Computed values

Within mBJ, Cd2ZnSe3 in Imm2 is found to have a computed band gap of 2.09 eV. In experiments on Cd2ZnSe3 (alloy, P63mc), the band gap is 1.99 eV (295 K, photoluminescence).

BiSbIn2O6 in Pmn21 (+2% uniaxial strain along [001]) was studied in r²SCAN, where its computed band gap equals 2.40 eV.

Within rSCAN, InBPSb in R3m is found to have a computed band gap of 0.69 eV.

Within HSE06, B1 In1 N2 in P-4m2 is found to have a computed band gap of 1.98 eV.

Within HSE06, S1 Se3 Sn3 Zn1 in R3m is found to have a computed band gap of 0.00 eV.

Within HSE06, Cu2 S4 Sn1 Zn1 in P-42m (-2.4% (001) biaxial strain) is found to have a computed band gap of 1.18 eV.

Within TASK, BeAl2Te4 in I-4 is found to have a computed band gap of 2.95 eV.

Pt3RhCu2Al6 in I4mm (-1% biaxial strain in the (001) plane) was studied in HSE06, where its computed band gap equals 0.00 eV.

Sc2S3 in C2/m was studied in DD-r2SCANH, where its computed band gap equals 2.29 eV. In the lab, Sc2S3 (Fddd) shows a band gap of 2.8 eV.

Within AM05, SrBa3S4 in R-3m is found to have a computed band gap of 2.15 eV.

Within HSE06, ordered SnMnS1.5Te0.5 in Pm is found to have a computed band gap of 1.55 eV.

Within HSE06+D3(BJ), PtSSe in P3m1 (at 2 GPa) is found to have a computed band gap of 0.00 eV.

Within HSE06, GaAl3B2As6 in P3m1 is found to have a computed band gap of 0.96 eV.

As1 I1 Ra2 in R-3m (-3% [11-20] uniaxial strain) was studied in PBEsol, where its computed band gap equals 1.01 eV.

Pb2 S3 Zn1 in Cmcm (constrained to the Pb2CdS3 lattice) was studied in HSE06, where its computed band gap equals 1.12 eV.

Ta4WCr in P4/mmm was studied in HSEsol, where its computed band gap equals 0.00 eV.

Pt3Ni2 in C2/m (on the lattice of Rh3Ni2) was studied in HSE06 (remark: doubtful: the cell isn't fully relaxed), where its computed band gap equals 0.00 eV.

Within N12-SX, sphalerite ZnSe (P = 0.5 GPa) is found to have a computed band gap of 2.52 eV. In the lab, ZnSe (F-43m) at ambient pressure shows a band gap of 2.67 eV (300 K, direct).

I3 Li7 O2 in I4/mmm was studied in DD-r2SCANH, where its computed band gap equals 6.39 eV.

Ba4 H4 Se1 Te1 in Cmmm was studied in HSE06, where its computed band gap equals 2.71 eV.

Sc2SiGeS6 in R3 (on the lattice of Sc2SiGeSe6) was studied in DD-RSH-CAM, where its computed band gap equals 2.66 eV.

Within HSE12s, Co3Ag2Ru3 in P3m1 (on the lattice of Co3Ag2Cu3) is found to have a computed band gap of 0.00 eV.

4H-SnS2 in P63mc (at 4.5 GPa) was studied in MVS, where its computed band gap equals 1.60 eV. Experimentally, SnS2 (4-layer polytype, P63mc) at ambient pressure has a band gap of 2.22 eV (optical absorption).

Au1 Cs3 F6 in P-1 (P = 4 GPa) was studied in HLE17, where its computed band gap equals 1.01 eV.

ordered Ge0.375Si0.625 in P-4m2 (+1.2% (110) biaxial strain) was studied in HSE06, where its computed band gap equals 0.94 eV.

Within DD-r2SCANH, As1 Mg1 P1 Si1 in Cc is found to have a computed band gap of 2.09 eV.

ordered Sc0.25Ga0.25Al0.5N in P-42m ((001) biaxial strain, ε_∥ = +1.5%, ε_⊥ = 0) was studied in HSE06, where its computed band gap equals 4.09 eV.

Co1 Mg4 Ni1 O6 in C2/m was studied in HSE06, where its computed band gap equals 4.34 eV.

Within r2SCAN+D3(BJ)-ATM, O4 Si1 Sr2 in Fddd is found to have a computed band gap of 4.69 eV.

Within HSE06, η-AuSn4 in Ccce ((010) biaxial strain, ε_∥ = +1.6%, ε_⊥ = 0) is found to have a computed band gap of 0.00 eV.

Within N12-SX, ordered YIn0.5Ga0.5 in Amm2 is found to have a computed band gap of 0.00 eV.

Within PBEsol, H6 Na1 Ru1 Y1 in F-43m (-2.4% (111) biaxial strain) is found to have a computed band gap of 2.49 eV.